C9H7BrCl3N3 (P21): theory against experiment

Volume
- calculated, r2SCAN+rVV10: 12.49 Å³/atom
- experiment: 13.34 Å³/atom (293 K, diffraction)